Calculated properties

We ran WC on Pt at the Ta position (Pt_Ta) in Ba2LaTaO6 (barium lanthanum tantalum oxide) [R-3] (substitution level 1/4) and found that its net μ_spin per cell is 1 μ_B and its maximum local spin moment is 0.401 μ_B.
We ran HISS on X1-Gd2SiO5 and found that its calculated widest DOS gap near the Fermi level E_F is 7.176 eV, its calculated gap between the highest occupied and lowest unoccupied levels is 7.176 eV and its maximum local spin moment is 6.938 μ_B. Experiment gives it a band gap of 5.95 eV.
When the neutral Al vacancy (V_Al) (site 2 of 3) in intermetallic Ba2MgGa3Al4 [P-4m2] (30-site supercell, all Δμ = 0 relative to the elemental phases) is calculated with DFT (r2SCAN), the E_f is 0.90 eV.
When a (001)-oriented film of intermetallic BaY3Ru (film thickness ~13 Å, plane indexed on the ordered lattice, La replacing the outermost Ba atoms) is calculated with hybrid DFT (HSE06) (remark: doubtful), the E_vac − E_F is 3.12 eV.
When the (001) surface of CaO2 (calcium oxide) [Immm] (11.4-Å-thick slab) is calculated with PET-OMat-S (machine-learned potential), the surface formation energy is 0.69 J/m2.
We ran DFT (r2SCAN) on the (010) surface of intermetallic Y6PtZn5 [Cmmm] (22.3-Å-thick slab) and found that its DOS near E_F (about ±0.2 eV) is 0.693 states/eV per atom.
We ran DFT (r2SCAN) on Mg3CdZn4S8 (magnesium cadmium zinc sulfide) [Cm] and found that its lattice parameter a is 26.52 angstrom, its lattice parameter b is 3.919 angstrom and its cell length c is 6.820 angstrom.
When Ir at the vanadium position (Ir_V) in B-V2O5 (substitution level 1/8) is calculated with hybrid DFT (HSE06), the lattice parameter a is 12.07 angstrom, the lattice parameter b is 4.655 angstrom, the cell length c is 5.302 angstrom, the mean dopant–neighbour distance over the 3 closest atoms is 1.901 angstrom and the change in average atomic volume is 1.813 %.
When the (10-10) surface of CaHgSn [P63mc] (16.6 Å film) is calculated with HSE12s, the calculated VBM–CBM gap is 0.00 eV.
When C substituting for B in W3B2 [P4/mbm] (1 in 12) is calculated with PET-OMat-S (machine-learned potential), the ΔE_sub is 2.13 eV.
We ran BEEF-vdW on the (100) surface of AgInS2 [Pmn21] (4.1 Å film) and found that its conduction band minimum below the vacuum level is 4.16 eV.
We ran r2SCAN+SOC on the (110) surface of intermetallic Ti3Mo2Pt [P4/mmm] (4.4-Å-thick slab) and found that its DOS near E_F (about ±0.2 eV) is 1.439 states/eV per atom.
When the (10-11) surface of intermetallic Fe3Ga2 [R-3m] (16.7-Å-thick slab) is calculated with DFT (r2SCAN), the net magnetic moment μ is 1.40 μ_B/atom.
When the (10-10) surface of V3W3Ge2 (vanadium tungsten germanide) [R32] (9.8-Å-thick slab) is calculated with DFT (r2SCAN), the E_vac − E_F is 4.25 eV.
When the (100) surface of CdHg2Zn2Te5 (cadmium mercury zinc telluride) [C2] (20.0-Å-thick slab) is calculated with DFT (r2SCAN), the ionization potential (IP) is 5.55 eV.
When A15 Nb3Au is calculated with revTPSS, the DOS near E_F (about ±0.4 eV) is 1.178 states/eV per atom.
When Ag6BiPSe8 [F-43m] is calculated with hybrid DFT (HSE06) (remark: doubtful: it includes the strain energy of another functional's geometry), the formation energy per atom is -0.11 eV per atom.
When 4Ha-NbSe2 is calculated with r2SCAN+D3(BJ), the lattice parameter a is 3.461 angstrom and the cell length c is 25.23 angstrom. In the lab, NbSe2 (P-6m2) shows a = 3.44, c = 25.24 Å (4-layer polytype, refined powder X-ray diffraction).
We ran r2SCAN+SOC on the (100) surface of Cu7GaSi2 (copper gallium silicide) [I4/mmm] (5.9-Å-thick slab) and found that its DOS near E_F (about ±0.2 eV) is 0.286 states/eV per atom.
We ran DFT (r2SCAN) on Pb at the Ga position (Pb_Ga) (site 3 of 4) in Ga6PAs5 [Pmm2] (substitution level 1/12) and found that its lattice parameter a is 4.015 angstrom, its lattice parameter b is 12.19 angstrom, its cell length c is 5.682 angstrom, its mean dopant–neighbour distance over the 4 closest atoms is 2.740 angstrom and its change in average atomic volume is 3.951 %.
We ran DFT (r2SCAN) on Ti6O (titanium oxide) [Cmmm] and found that its formation energy per atom is -0.88 eV per atom.
We ran HSE06+D3(BJ) on I substituting for Se (site 2 of 4) in TaMo4S6Se4 [Cm] (1 in 8) and found that its DOS near E_F (about ±0.4 eV) is 0.113 states/eV per atom.
When the (010) surface of intermetallic Mg4La2PtPd [Amm2] (6.4-Å-thick slab) is calculated with hybrid DFT (HSE06), the calculated VBM–CBM gap is 0.00 eV.
When the (100) surface of Sc2SbSe [Pnma] (16.9-Å-thick slab) is calculated with HISS (remark: doubtful: it includes the strain energy of another functional's geometry), the surface formation energy is 1.21 J/m2.
When O at the N position (O_N) (site 2 of 3) in Hf4Zr2CN5 [C2/m] (substitution level 1/15) is calculated with MACE-MPA-0 (machine-learned potential), the ΔE_sub is -1.51 eV.
We ran DFT (r2SCAN) on intermetallic CoNiCu5 [C2/c] and found that its calculated VBM–CBM gap is 0.00 eV.
We ran SevenNet-l3i5 (machine-learned potential) on CsKSiF6 [F-43m] and found that its θ_D^el is 157.9 K.
When Bi at the Ti position (Bi_Ti) in intermetallic Ti3Sn [Pm-3m] (substitution level 1/24) is calculated with hybrid DFT (HSE06), the DOS near E_F (about ±0.4 eV) is 0.863 states/eV per atom.
When Cr at the Ti position (Cr_Ti) in TiS (titanium sulfide) [P63/mmc] (substitution level 1/18) is calculated with r2SCAN+rVV10 (remark: doubtful: the cells may be in different spin or electronic states, so their differences needn't come from the stated change), the ΔE_sub is 1.75 eV.
We ran r2SCAN+SOC on Ge at the Al position (Ge_Al) in intermetallic AuAl [P-6m2] (substitution level 1/12) and found that its DOS near E_F (about ±0.4 eV) is 0.268 states/eV per atom.
We ran DFT (PBEsol) on Sr4Ag2Cu2BiAs3 [Imm2] and found that its V/N is 24.5 Å^3/atom.
When the (010) surface of Rh5Si3 (rhodium silicide) [Pbam] (15.2-Å-thick slab) is calculated with DFT (r2SCAN), the DOS near E_F (about ±0.2 eV) is 0.543 states/eV per atom.